Task: estimate the DFT-LDA result for GaAl5As6 (Pmm2).
Answer: V/N 22 Å³ per atom

Q: What does SevenNet-l3i5+D3(BJ) (machine-learned potential) give for monoclinic Ga$_3$AlSb$_4$ (Cm)?
A: The V/N is 28 Å³ per atom.

In the lab, NiSbS (P213) shows a volume of 16.95 Å³/atom (diffraction).
Task: estimate the GGA-PBEsol result for ullmannite (NiSbS).
Answer: V/N 17 Å³ per atom

Task: estimate the PET-OMAD-S (machine-learned potential) result for hexagonal AgBiBa$_6$N$_2$ (P-6m2).
Answer: V/N 34 Å³ per atom

Task: estimate the PBE+D3(BJ) result for monoclinic Bi$_2$InSbS$_6$ (Cm).
Answer: V/N 24 Å³ per atom

Measurements on Cs3Sb2Br9 (P-3m1) find a volume of 37.80 Å³/atom (diffraction).
Task: estimate the r2SCAN+D3(BJ)-ATM result for trigonal Cs$_3$Sb$_2$Br$_9$.
Answer: V/N 37 Å³ per atom

Q: What does MACE-MPA-0 (machine-learned potential) give for Si3C2Ge (P3m1)?
A: The V/N is 14 Å³ per atom.

Q: What does PET-MAD-S 1.6+D3(BJ) (machine-learned potential) give for monoclinic Cd$_3$HgSe$_3$S (Pm)?
A: The V/N is 28 Å³ per atom.

Experiment gives SrAg2Sn2 (I4/mmm) a volume of 25.58 Å³/atom (diffraction).
Q: What does GGA-PBE give for tetragonal SrAg$_2$Sn$_2$ (I4/mmm)?
A: The V/N is 26 Å³ per atom.

Q: What does DFT-LDA give for InGaAl2O6 (Cm)?
A: The V/N is 10 Å³ per atom.

Q: What does GGA-PBEsol give for rhombohedral AlGaO$_3$ (R3c)?
A: The V/N is 9 Å³ per atom.

Q: What does DFT-LDA give for monoclinic Li$_2$HfO$_3$ (C2/m)?
A: The V/N is 10 Å³ per atom.

Q: What does GGA-PBE give for cubic CaSn$_3$Se$_4$ (Pm-3m)?
A: The V/N is 27 Å³ per atom.

Task: estimate the DFT-LDA result for CdSn2Cl6 (P-31m).
Answer: V/N 26 Å³ per atom

Q: What does DFT-LDA give for monoclinic BiAsSb$_2$S$_6$ (Cm) (remark: doubtful: it relaxed to a cell whose proportions differ from the given one's by over 8%)?
A: The V/N is 22 Å³ per atom.

Task: estimate the PBE+D3(BJ) result for WMoSe4 (Pmma).
Answer: V/N 20 Å³ per atom